DFT results

In the lab, CaAuSb (P63/mmc) shows a volume of 23.85 Å³/atom (diffraction). Calculations on CaAuSb (space group P63mc) with GGA-PBEsol yield a volume of 23.7 A^3/atom.
Calculations on a sheet of W2Mo3Se10 with r2SCAN meta-GGA yield an ionization potential (IP) of 5.47 eV.
Calculations on a nanosheet of Bi₅SbS₂Te₇ (space group Cm) (1-layer) with HISS yield a conduction-band effective mass of 0.17 mₑ.
Calculations on a (100)-oriented AuPt₂ surface (space group I4/mmm) (5.6 Å thin film) with HSE06 hybrid DFT yield a calculated energy band gap of 0.00 eV.
With EV93, we obtain for YPdBC (space group P4/nmm) a DOS near EF (about ±0.4 eV) of 0.216 states/eV per atom.
Calculations on a neutral rhodium-on-tin antisite (Rh_Sn) in SnRh₃ (space group P6₃/mmc) (24-atom host supercell) with DFT-LDA yield a DOS near EF (about ±0.4 eV) of 1.073 states/eV per atom.
Experiment gives ThN (Fm-3m) a volume of 17.01 Å³/atom (diffraction). With GGA-PBEsol, we obtain for rock-salt ThN (space group Fm-3m) a volume of 16.8 A^3/atom.
With LAK, we obtain for Ru₂ZrBa₃O₉ (space group P6₃/mmc) a DOS near EF (about ±0.4 eV) of 0.453 states/eV per atom.
Calculations on Sn substituting for Ga (11-fold site) in TiIrGa5 (space group P4/mmm) (1 in 20) with r2SCAN meta-GGA (remark: doubtful: the cells may differ in a second way, such as a distortion that only some of them made, so their differences needn't come from the stated change) yield a c-axis lattice parameter of 6.281 Å.
Calculations on Nb₃Si₂ (space group P4/mbm) with r2SCAN-L yield a DOS near EF (about ±0.4 eV) of 0.578 states/eV per atom.
With HSE06 hybrid DFT, we obtain for a (11-20)-oriented SnInTi₄C₂ surface (space group P-6m2) (6.2 Å thin film) a DOS near EF (about ±0.2 eV) of 0.505 states/eV per atom.
With HSE03, we obtain for the (11-20) surface of VSnO2 (space group R-3m) (6.1 Å film) a calculated energy band gap of 0.00 eV.
Calculations on NbTi₂Ge₂ (space group P4/mbm) with GGA-PBEsol yield a volume of 15.8 A^3/atom.
With SevenNet-0 (machine-learned potential), we obtain for Li4LaSb3O8 (space group I4mm) a formation enthalpy of -1.80 eV per atom.
Calculations on Zn₃Cd₂Se₂Te₃ (space group Cm) with r2SCAN meta-GGA yield a formation enthalpy of -0.65 eV per atom.
Calculations on a neutral Si vacancy (next to 2 Ni, 2 Pt and 6 Ti) in Ti3Pt2NiSi3 (space group Imm2) (36-atom cell) with HSE06 hybrid DFT yield a calculated maximum gap around the Fermi energy of 0.308 eV.
Calculations on Sn₂SeSC₂N₂F₂ (space group Pmn2₁) with r2SCAN+rVV10 yield a conduction-band effective mass of 0.93 mₑ.
Calculations on Al₃AgAs₂Se₂ (space group P-4m2) with GGA-PBEsol yield a formation enthalpy of -0.49 eV per atom.
Calculations on TiSr₆O₈ (space group Fm-3m) with GGA-PBEsol (remark: doubtful: two programs disagree under PBEsol) yield a conduction-band effective mass of 1.07 mₑ.
Calculations on Fe₄VTa₃P₄ (space group Pm) with AM05 (remark: doubtful: it includes the strain energy of another functional's geometry) yield a mixing energy relative to VFeP and TaFeP in the Pnma structure of 4.161 meV atom⁻¹.
Calculations on a thin (101)-oriented layer of MoW₂ (slab thickness ca. 12 Å, Miller indices {310} referred to the underlying cubic lattice) with GGA-PBEsol yield an a-axis length of 3.145 Å, a cell length b of 9.944 Å, an average nearest-neighbor distance of 2.648 Å and a thickness excluding van der Waals radii of 10.51 Å.
Calculations on a (100)-oriented TeSO₄ surface (space group Ima2) (9.9 Å thin film) with BEEF-vdW (remark: doubtful: it includes the strain energy of another functional's geometry) yield a surface formation energy of 0.44 J/m2.
Calculations on a neutral lanthanum vacancy (V_La) in Al₂LaSi₂ (space group I4/mmm) (45-atom supercell, elemental reference states) with GGA-PBEsol yield an E_form of 3.08 eV.
With r2SCAN meta-GGA, we obtain for a (11-20)-oriented ZnBeTe₂ surface (space group P3m1) (4.1 Å thin film) an electron affinity χ of 2.78 eV.
Calculations on U₂CaSrO₈ (space group P2/m) with MACE-MPA-0 (machine-learned potential) yield a bulk modulus B0 of 143 GPa.
With r2SCAN meta-GGA, we obtain for PtB (space group R-3m) (remark: doubtful) a DOS near EF (about ±0.4 eV) of 0.215 states/eV per atom.
Calculations on a neutral iridium-on-gallium antisite (Ir_Ga) (site 1 of 2) in Ga₂Ir₄ScMg (space group P4/mmm) (32-atom supercell, elemental reference states) with GGA-PBEsol yield an E_form of 3.01 eV.
With r2SCAN50, we obtain for Zn₇MgSSe₇ (space group Cm) a calculated maximum gap around the Fermi energy of 5.127 eV and a calculated occupied-unoccupied gap of 5.127 eV.
Calculations on tin substituting for arsenic (Sn_As) in AsNbO₄ (space group P-1) (1 out of 6) with DSH yield a calculated occupied-unoccupied gap of 1.813 eV, a total spin magnetic moment of the cell of 1 μ_B and a largest atomic spin magnetic moment of 0.148 μ_B.
With r2SCAN meta-GGA, we obtain for a neutral magnesium-on-rhodium antisite (Mg_Rh) in PtRhMg₆ (space group C2/m) (32-atom supercell, elemental reference states) (remark: doubtful: it includes the strain energy of another functional's geometry) an E_form of 1.25 eV.
Calculations on palladium substituting for nickel (Pd_Ni) in NiCaN (space group P4₂/mmc) (x_Pd = 25%) with vdW-DF-cx yield a DOS near EF (about ±0.4 eV) of 0.483 states/eV per atom.
With GGA-PBEsol, we obtain for a (11-20)-oriented ZnCuOS surface (space group P3m1) (8.3 Å thin film) a DOS near EF (about ±0.2 eV) of 0.533 states/eV per atom.